First-principles data

compound	space group	case	functional	remark	result	measured
F₁₂Mn₃Sb	Im3̄m, No. 229	-	PBE+U	-	E_form -2.80 eV/atom	-
Bi₂Mo₃Zr₃	R32, No. 155	-	PET-MAD-S 1.6 (machine-learned potential)	-	modulus of rigidity (Hill average) 71.59 GPa; isotropic Young's modulus in the Voigt–Reuss–Hill (VRH) scheme 184.8 GPa; C11 244.0 GPa; C12 98.37 GPa; C13 104.2 GPa; C33 225.3 GPa	-
Mg4ZrGeO8	C2/m	-	DFT-PBE	-	conduction-band effective mass 0.36 m₀	-
N₂TiZr	P4/mmm, No. 123	uniaxial [001] strain of -1.5%, laterally clamped	MACE-MPA-0 (machine-learned potential)	-	strain energy E_s 3.952 meV/atom; uniaxial stress (tension positive) -7.842 GPa	-
S	P3₁21, No. 152	external pressure of 1.5 GPa	r2SCAN+rVV10+SOC	-	computed band gap 1.79 eV	S (native sulfur, Fddd) at ambient pressure: band gap = 2.6 eV (approximate)
Ti	Im3̄m, No. 229	external pressure of 20 GPa	MACE-MPA-0 (machine-learned potential)	-	cell volume per atom 14.9 A^3/atom	Ti (Im-3m) at ambient pressure: volume = 17.68 Å³/atom (298 K, diffraction)
layered hexagonal AlN	P63/mmc	started as P63/mmc	PBE+D3(BJ)	doubtful: it includes the strain energy of another functional's geometry	E_form -1.38 eV/atom	AlN (P63mc): formation enthalpy = -76.1 kcal/mol (298 K, dissociation pressure)
C₂N₃Ti₅	R3̄m, No. 166	+1% equibiaxial strain in (0001)	GFN1-xTB (tight binding)	-	strain energy E_s 2.871 meV/atom; average in-plane normal stress (+ tensile, − compressive) 4.248 GPa	-
HfN₂Nb	P4/mmm, No. 123	-	DFT-PBEsol	-	E_form -1.60 eV/atom	-
CrF₇K₃	P4/mbm, No. 127	ferromagnetic order	DFT-HSE06	-	largest local spin magnetic moment μ_spin 1.966 Bohr magnetons	-
GeSi	Pmma, No. 51	+2.4% equibiaxial strain in (100)	PET-MAD-S 1.6 (machine-learned potential)	-	strain energy E_s 12.05 meV/atom; average in-plane normal stress (+ tensile, − compressive) 3.690 GPa	-
PdSe2	Pa-3	-	DFT (LDA)	-	electronic density of states near the Fermi level (within about 0.4 eV) 0.580 states/eV per atom	-
Al₂NP	R3m, No. 160	+1.2% equibiaxial strain in (0001)	vdW-DF-cx	-	cell volume per atom 15.6 A^3/atom	-
SSeSn	Cm, No. 8	+2% (001) biaxial strain, out-of-plane dimension fixed	r2SCAN+D3(BJ)	-	computed min. direct gap 1.163 eV	-
HfSSe	P3̄m1, No. 164	external pressure of 2 GPa	rev-vdW-DF2	without LO-TO splitting	highest optical phonon frequency at Γ 323 cm-1	-
BaSeTe	Cc, No. 9	-	MACE-MPA-0 (machine-learned potential)	-	E_form -1.29 eV/atom	-
In₂Te₃	-	atomically thin sheet, isotropic in-plane strain of +1%	DFT-PBEsol	-	computed band gap 0.00 eV	-
Pt₆Si₂Ti	P6̄, No. 174	-	rSCAN	-	cell volume per atom 15.0 A^3/atom	-
rock salt HfN	Fm3̄m, No. 225	-	PW91	-	K_0 271 GPa	bulk modulus = 306 GPa (rock salt)
Fe₇Ir	P6̄m2, No. 187	external pressure of 4 GPa	DFT-PBEsol	-	electronic density of states near the Fermi level (within about 0.2 eV) 1.192 states/eV per atom	-
FeGaGe	Fddd, No. 70	-	DFT-PBE	-	E_form -0.12 eV/atom	-
HfSi	Cmcm	-	DFT-r2SCAN	doubtful: it includes the strain energy of another functional's geometry	E_form -0.48 eV/atom	HfSi (Pnma): formation enthalpy = -34 kcal/mol (298 K, listed as formation energy)
AsIn₃P₂	Pmm2, No. 25	-1% equibiaxial strain in (001)	PET-OMat-S+D3(BJ) (machine-learned potential)	-	cell volume per atom 26.3 A^3/atom	-
AlIn	P4/mmm, No. 123	-	DFT-r2SCAN	-	K_0 54 GPa	-
MnO₆Sr₂Ti	Fm3̄m, No. 225	[001], [110] shear strain component = +5.4%	DFT-PBE	-	computed band gap 0.78 eV	-
Ge₃O₈Si	R3̄, No. 148	+2.4% equibiaxial strain in (0001)	r2SCAN+D3(BJ)	-	direction-averaged hole mass m_h (harmonic mean) 0.794 m₀	-
Cs₂O₃Pb	Cmc2₁, No. 36	under uniaxial strain of -1% in the [001] direction	PET-MAD-S 1.6 (machine-learned potential)	-	strain energy E_s 0.599 meV/atom; uniaxial stress (tension positive) -0.840 GPa	-
CdCoCuF₆	P3̄1c, No. 163	-	PBE+U	-	a-axis lattice constant 5.346 Å; c 9.652 Å	-
Ge₂SbSe₅Y	P3m1, No. 156	-	rev-vdW-DF2	-	cell volume per atom 25.2 A^3/atom	-
vacancy-ordered double perovskite K2PtBr6	Fm-3m	-1.5% biaxial strain in the (001) plane	PW91	-	computed band gap 0.71 eV	-
CdMgS₄Zn₂	P3m1, No. 156	+0.75% equibiaxial strain in (0001)	CHGNet 0.3.0 (machine-learned potential)	-	cell volume per atom 22.5 A^3/atom	-
21R-CSi	-	-	DFT-PBE	-	E_form -0.27 eV/atom	CSi (phase not stated): formation enthalpy = -65.3 kJ/mol (298 K, marked uncertain)